DFT results

We ran PET-OMat-S (machine-learned potential) on TaMo₂ [No. 227] and found that its K_0 is 220 GPa.
When Re3Ir [Pm-3m] is calculated with r2SCAN, the K_0 is 401 GPa.
When BaAl₂Hf₂O₈ [No. 147] (constrained to the BaAl₂Ti₂O₈ lattice) is calculated with r2SCAN, the K_0 is 107 GPa.
We ran MACE-MPA-0 (machine-learned potential) on Ga3Al2P2Sb3 [I-4m2] and found that its K_0 is 61 GPa.
When MoN (molybdenum mononitride) [No. 221] is calculated with PBEsol, the K_0 is 338 GPa. In experiments on MoN (hexagonal delta, P63mc), the bulk modulus is 335 GPa (powder, synchrotron XRD in diamond-anvil cell).
When VPd [No. 123] is calculated with PBEsol, the K_0 is 222 GPa.
We ran PET-OMAD-S (machine-learned potential) on TaW₅ [No. 12] and found that its K_0 is 273 GPa.
We ran PBEsol on MgPt₆Ga [No. 123] and found that its K_0 is 230 GPa.
We ran LDA on FePd₂Ga [No. 123] and found that its K_0 is 199 GPa.
When VRu₃ [No. 221] is calculated with HISS, the K_0 is 341 GPa.
When AuI (gold(I) iodide) [No. 63] is calculated with vdW-DF2, the K_0 is 9 GPa. Experiment gives AuI (P42/ncm) a bulk modulus of 18.1 GPa (295 K, synchrotron powder XRD in a diamond-anvil cell to 3.3 GPa).
When ordered In₀.₈Ga₀.₂P₀.₂Sb₀.₈ [No. 160] is calculated with PET-OMat-S (machine-learned potential), the K_0 is 39 GPa.
When wurtzite indium arsenide is calculated with r2SCAN, the K_0 is 58 GPa. In experiments on InAs (4-coordinated, F-43m), the bulk modulus is 59.2 GPa.
When WN₂ (tungsten dinitride) [No. 166] is calculated with BEEF-vdW, the K_0 is 302 GPa.
We ran EAM (force field) on Co4Fe5Ni [P2/m] (remark: doubtful) and found that its K_0 is 175 GPa.
When Ni₂ZnSi₂ [No. 12] is calculated with HSE06, the K_0 is 137 GPa.
When Ru₂NiAl [No. 225] is calculated with PBEsol, the K_0 is 247 GPa.
We ran PBEsol on ordered Mg₀.₅Cd₀.₅Y₃In₂ [No. 123] and found that its K_0 is 61 GPa.
We ran r2SCAN on Sc2MoS [R-3m] (remark: doubtful: the cell is unstable against strain in DFT) and found that its K_0 is 102 GPa.
When Ge₇C [No. 215] is calculated with PBEsol, the K_0 is 83 GPa.
We ran SevenNet-0+D3(BJ) (machine-learned potential) on BaPbBr [No. 166] (constrained to the BaPbI lattice) and found that its K_0 is 9 GPa.
When Mo₅Re [No. 12] is calculated with MACE-MPA-0 (machine-learned potential), the K_0 is 310 GPa.
When TaMoAuAl5 [Pmm2] is calculated with HSE06, the K_0 is 153 GPa.
When ordered Mg₀.₅Cd₀.₅Te [No. 164] is calculated with PBEsol, the K_0 is 52 GPa.